Computed values

According to PBEsol, Sc3Nb2Si3 (space group P63/mcm) has a cell volume per atom of 17.5 Å3/atom.
According to r2SCAN, AuSb2 (space group Pa-3) has a cell volume per atom of 25.4 Å3/atom. Measurements on it find a volume of 24.60 Å³/atom (diffraction).
At the r2SCAN level, AgPt3F16 (space group P-1) shows a cell volume per atom of 13.8 Å3/atom.
At the r2SCAN level, Sc7As3S6 (space group P-31m) shows a cell volume per atom of 21.1 Å3/atom.
At the r2SCAN level, La4Si4O13 (space group P-1) shows a cell volume per atom of 13.7 Å3/atom.
At the r2SCAN level, Ir7PtBe2Ga6 (space group P4mm) shows a cell volume per atom of 13.2 Å3/atom.
At the r2SCAN+rVV10 level, Ag2S (space group Cmcm) shows a cell volume per atom of 19.4 Å3/atom. Measurements on Ag2S (P21/c) find a volume of 18.95 Å³/atom (diffraction).
At the HSE06 level, CaAgAsO4 (space group Cmcm) shows a cell volume per atom of 14.0 Å3/atom.
At the r2SCAN+rVV10 level, La4YON4 (space group R-3m) shows a cell volume per atom of 17.3 Å3/atom.
At the r2SCAN level, CdInAlSnN4 (space group I-4) shows a cell volume per atom of 14.0 Å3/atom.
At the r2SCAN+rVV10 level, Na3ScF6 (space group P21/c) shows a cell volume per atom of 12.7 Å3/atom. As measured, it has a volume of 13.20 Å³/atom (diffraction).
At the r2SCAN level, Lu2Cr2WO12 (space group Fddd) shows a cell volume per atom of 14.1 Å3/atom.
At the r2SCAN level, Nd2MgGeO6 (space group P21/c) shows a cell volume per atom of 11.5 Å3/atom.
According to r2SCAN, TaPd17Zn7Al7 (space group F-43m) has a cell volume per atom of 14.3 Å3/atom.
According to r2SCAN, RbZr2Ir3Pd2Al2As2 (space group P63/mmc) has a cell volume per atom of 19.0 Å3/atom.
According to r2SCAN+rVV10, Na7Mg8CdOF23 (space group Pm) has a cell volume per atom of 11.0 Å3/atom.
According to r2SCAN, AgBi2CuCl8 (space group P2/c) has a cell volume per atom of 24.4 Å3/atom.
According to r2SCAN, Ni4Zn3Ge (space group C2/m) has a cell volume per atom of 11.7 Å3/atom.
At the r2SCAN level, BiAuO2 (space group Pnma) shows a cell volume per atom of 17.9 Å3/atom.
At the r2SCAN level, HfTa2N2 (space group R-3m) shows a cell volume per atom of 12.7 Å3/atom.
At the HSE06 level, Ti3O3N2 (space group Cmcm) shows a cell volume per atom of 11.3 Å3/atom.
According to r2SCANh, PtGe11O24 (space group C2/c) has a cell volume per atom of 9.2 Å3/atom.
According to r2SCAN, Nb4Ni14PbSb2 (space group I4/mmm) has a cell volume per atom of 14.4 Å3/atom.
According to r2SCAN+rVV10, Na2Cr2O7 (space group P-3) has a cell volume per atom of 12.0 Å3/atom. When Na2Cr2O7 (P-1) is measured, the volume is 14.97 Å³/atom (diffraction).